Experimentally, unstrained GaN (zincblende, F-43m) has a band gap of 3.23 eV (298 K). Calculations on zincblende GaN (space group F4̄3m) (-0.75% biaxial strain in the (001) plane) with HSE06@PBE yield a theoretical smallest direct gap of 2.784 eV.
Calculations on CdZnO₂ (space group Cmmm) with DFT-HSE06 yield a theoretical band gap of 1.6 eV.
Calculations on Zr₂CN (space group R3̄m) (+1.5% biaxial strain in the (0001) plane, other dimensions held) with DFT-PBE yield a mean distance to the nearest neighbour of 2.347 Å, a shortest distance from Zr to its first shell of neighbours of 2.343 Å and a longest distance from Zr to its first shell of neighbours of 2.360 Å.
With DFT-PBEsol, we obtain for IrMn (space group P4/mmm) a net magnetic moment of 0.0 μB/atom.
Calculations on NiWO4 (space group Cmmm) (no spin) with rev-vdW-DF2 yield a lattice constant a of 6.360 Å, a lattice constant b of 6.598 Å, a lattice constant c of 2.958 Å, a density of 8.201 g/cm³ and a mean distance to the nearest neighbour of 1.937 Å.
When Ni3Se2 (R32) is measured, a = 6.03 Å (α, heazlewoodite type, X-ray diffraction) and the density is 7.287 g/cm³ (rhombohedral, X-ray density). With DFT-PBEsol, we obtain for rhombohedral Ni₃Se₂ a lattice constant a of 5.942 Å, a lattice constant c of 7.123 Å, a density of 7.639 g/cm³, a mean distance to the nearest neighbour of 2.339 Å, a shortest distance from Se to its first shell of neighbours of 2.339 Å and a longest distance from Se to its first shell of neighbours of 2.366 Å.
With DFT-PBE, we obtain for a sheet of GeBi₂STe₃ (remark: doubtful) an electron affinity of 5.2 eV.
Calculations on Al₃TaO₇ (space group C222₁) with HSE06@PBE yield a theoretical band gap of 4.6 eV.
Calculations on Si₂CGe (space group R3m) with GFN1-xTB (tight binding) yield a volume of 17 Å³/atom.
Calculations on Cs₄HFCl₂ (space group Cmmm) with WC yield a volume of 31 Å³/atom.
Calculations on TaNiAl₂ (space group I4̄m2) with DFT-PBE yield a density of states within about 0.2 eV of the Fermi level of 0.781 states/eV per atom and a mean Fermi velocity of 3.196 10⁵ m/s.
When unstrained Cs2PtI6 (Fm-3m) is measured, the volume is 38.59 Å³/atom (diffraction). Calculations on vacancy-ordered double perovskite Cs₂PtI₆ (+2.4% biaxial strain in the (111) plane) with DFT-r2SCAN yield a volume of 45 Å³/atom.
Calculations on ZrTiN₂ (space group P4/mmm) (-0.8% biaxial strain in the (001) plane) with PET-OMAD-S (machine-learned potential) yield a lowest optical phonon at the zone centre (negative if imaginary) of 229.1 cm⁻¹.
With PBE+D3, we obtain for B2 CaCd (space group Pm3̄m) a theoretical band gap of 0.0 eV.
Calculations on a sheet of PbBi₂Se₄ (+3% uniaxial strain in its plane, at right angles to a shortest lattice vector) with PW91 yield a mean electron effective mass of 0.11 m_e.
Calculations on CaZn₂As₂ (space group P3̄m1) with DFT-PBE yield a formation energy of -0.7 eV/atom.